Formula, Symmetry, System, Method, Remark, Result, expt.
Ag3AsO4, C2/c, -, r2SCAN, -, conduction-band effective mass 0.51 m0, -
V2MoTiN4, P-6m2, on the lattice of V2MoCrN4, vdW-DF3-opt1, -, density of electronic states g(E) within roughly 0.2 eV on either side of the Fermi level 0.528 states/eV per atom, -
PbHg2Zn3Se6, Pmm2, -, PET-MAD-S 1.6 (machine-learned potential), -, ΔHf -0.56 eV/atom, -
Ba2SrCaS4, Cmmm, -, HSE06, -, calculated band gap 3.22 eV, -
LaKSeTe, R3m, on the lattice of LaTlSeTe, PBEsol, -, C33 47.13 GPa; C44 22.15 GPa; Hill-averaged Poisson ratio 0.268; longitudinal acoustic velocity (polycrystalline average) 3.556 km/s; vt (polycrystal) 2.002 km/s; θD from elastic constants 206.0 K, -
Y2Zn2In, P4/mbm, -, PBEsol, without LO-TO splitting, highest Γ-point phonon frequency 215 1/cm, -
MgIn2SnAs4, Aem2, -, HSE06, -, calculated band gap 0.68 eV, -
Au2GaAsSe4, I-4, -, PBE0-1/3, -, calculated minimum vertical band gap 2.363 eV; median photon energy hν for optical transitions 4.300 eV, -
YHfIr2, P4/mmm, -, MACE-MPA-0 (machine-learned potential), -, GH 39.07 GPa; Hill Young's modulus EH 107.9 GPa; C11 190.5 GPa; C12 128.3 GPa; C13 130.9 GPa; C33 192.7 GPa, -
S, P2_1/c, at 2 GPa, rev-vdW-DF2, -, mean atomic volume 21.4 Å³ per atom, S (P21/c) at ambient pressure: volume = 26.50 Å³/atom (diffraction)
monoclinic LaTaO4, P21/c, -, MS-PBEl, doubtful: it includes the strain energy of another functional's geometry, ΔHf -3.18 eV/atom, -
ReCo2Ge, Fm-3m, on the lattice of MnCo2Ge, LDA, -, density of electronic states g(E) within roughly 0.2 eV on either side of the Fermi level 1.657 states/eV per atom; mean carrier speed at the Fermi energy 1.967 10⁵ m/s; spin polarization ratio near the Fermi energy -23.36 %; maximum spin magnetic moment on a single atom 0.279 Bohr magnetons, -
CoFCl, P2_1/m, spins parallel, LDA, -, calculated band gap 0.19 eV, -
Zr5Ta, P-62m, on the lattice of Ti5Ta, r2SCAN, -, density of electronic states g(E) within roughly 0.2 eV on either side of the Fermi level 1.049 states/eV per atom, -
Ni3Pt4Cu, P4/mmm, -, r2SCAN, doubtful; without LO-TO splitting, highest Γ-point phonon frequency 244 1/cm, -
BiAuF6, Fm-3m, -, SevenNet-l3i5 (machine-learned potential), -, C11 75.43 GPa; C12 76.57 GPa; C44 6.25 GPa, -